Calculated properties

B2 PdTi
functional: PET-OMat-S (machine-learned potential)
enthalpy of formation: -0.48 eV atom⁻¹

MgZnO₂ (R3̄m, #166), uniaxially strained by -2.4% along [11̄00], zero transverse strain
functional: GGA-PBEsol
static dielectric constant κ: 14.8

CaZnO₂ (P6̄m2, #187)
functional: GGA-PBE
enthalpy of formation: -2.02 eV atom⁻¹

orthorhombic zinc tin nitride (Pna2₁, #33)
functional: r²SCAN+SOC
theoretical minimum direct band gap: 0.532 eV

PdNi₆Al (P4/mmm, #123), under biaxial strain of +0.8% in the (001) plane
functional: GGA-PBEsol
DOS within ~0.2 eV of E_F: 1.293 states/eV per atom
near-E_F spin polarization: -58.80 %
largest atomic spin magnetic moment: 0.518 μ_B
E(ε) − E(0): 0.802 meV per atom
avg. in-plane stress (+ = tension): 1.704 GPa

Co₅Cu (P6̄m2, #187)
functional: GGA-PBE
DOS within ~0.2 eV of E_F: 0.875 states/eV per atom
near-E_F spin polarization: -63.04 %
largest atomic spin magnetic moment: 1.607 μ_B

dicobalt germanide (Pnma, #62)
functional: GGA-PBE
length of lattice vector a: 5.035 angstrom
lattice constant b: 3.827 angstrom
c: 7.217 angstrom
mass density: 9.098 g cm⁻³
average distance from each atom to its closest neighbor: 2.372 angstrom
experiment: a = 5.02, b = 3.82, c = 7.26 Å (orthorhombic Co2Si-type, XRD, on the paper's own axes); Co2Ge (hexagonal, P63/mmc): density 8.91 g/cm³

NbZrO₄ (Pc, #7)
functional: GGA-PBE
mass density: 5.970 g cm⁻³
average distance from each atom to its closest neighbor: 2.077 angstrom
length of lattice vector a: 5.129 angstrom
lattice constant b: 5.154 angstrom
c: 5.335 angstrom
lattice angle β of the conventional cell: 101.8 °

Mo₄Se₃Te₅ (Pm, #6), [010] axis strained uniaxially by +3%
functional: DFT-LDA
theoretical electronic band gap: 0.00 eV

CoPd₃Si₄ (Pm, #6)
functional: MACE-MPA-0 (machine-learned potential)
remark: without LO-TO splitting
top zone-centre optical mode: 355 1/cm

HfPtS₄ (P2/m, #10), [100] axis strained uniaxially by -1.5%
functional: optB88-vdW
average electron effective mass: 0.41 m_0

W4Se5Te3 (P3m1)
functional: PET-OMAD-S+D3(BJ) (machine-learned potential)
bulk modulus B: 72 GPa